{"formula": "LaPtSb", "sg": "P63mc", "xc": "r2SCAN meta-GGA", "D_calc [g/cm³]": 9.90, "E_hull (compound itself excluded from the hull) [meV per atom]": -98, "cohesive energy [eV per atom]": 5.39, "density of states at the Fermi level [per eV per atom]": 0.20}
{"formula": "Nb5Rh3", "sg": "P-4m2", "xc": "GGA-PBE", "heat of formation [eV per atom]": -0.32}
{"formula": "Ba3Y2Mn4O11", "sg": "I4/mmm", "xc": "r2SCAN meta-GGA", "net magnetization [μB per atom]": 0.00}
{"formula": "IrAl3", "sg": "P63/mmc", "xc": "GGA-PBE", "heat of formation [eV per atom]": -0.65}
{"formula": "CuNi(OH)6", "sg": "P1", "xc": "r²SCAN+U+rVV10", "net magnetization [μB per atom]": 0.00}
{"formula": "Sr2Co2O5", "sg": "Pmmm", "xc": "r²SCAN linear response, Monte Carlo", "Néel point calculated by the linear-response method [K]": 683, "measured": "SrCoO2.5 (Ima2): Néel temperature 537 K (by differential scanning calorimetry, on a polycrystal)"}
{"formula": "MnVO4", "sg": "I-4m2", "xc": "r²SCAN+U", "maximum local magnetic moment [μ_B]": 3.10, "volume magnetization μ_0M [T]": 0.73, "magnitude of the spin polarization at the Fermi level [%]": 100, "energy advantage of parallel spin alignment over the best alternative arrangement [meV per magnetic atom]": 28.6}
{"formula": "HfNiH", "sg": "Cmcm", "xc": "r2SCAN meta-GGA", "net magnetization [μB per atom]": 0.00}
{"formula": "4H-InP", "sg": "P63mc", "xc": "r2SCAN meta-GGA", "theoretical lowest direct bandgap [eV]": 1.07, "measured": "InP (zincblende, F-43m): band gap 1.29 eV (300 K)"}
{"formula": "Fe2Mo2O9", "sg": "R-3", "xc": "r²SCAN+U", "cell volume per atom [Å³/atom]": 21.4}
{"formula": "Mn2(SO4)3", "sg": "P-1", "xc": "r²SCAN+U", "maximum local magnetic moment [μ_B]": 3.40, "volume magnetization μ_0M [T]": 0.00, "energy advantage of parallel spin alignment over the best alternative arrangement [meV per magnetic atom]": -3}
{"formula": "RbMgPdF5", "sg": "Imma", "xc": "r²SCAN+rVV10", "heat of formation [eV per atom]": -2.79}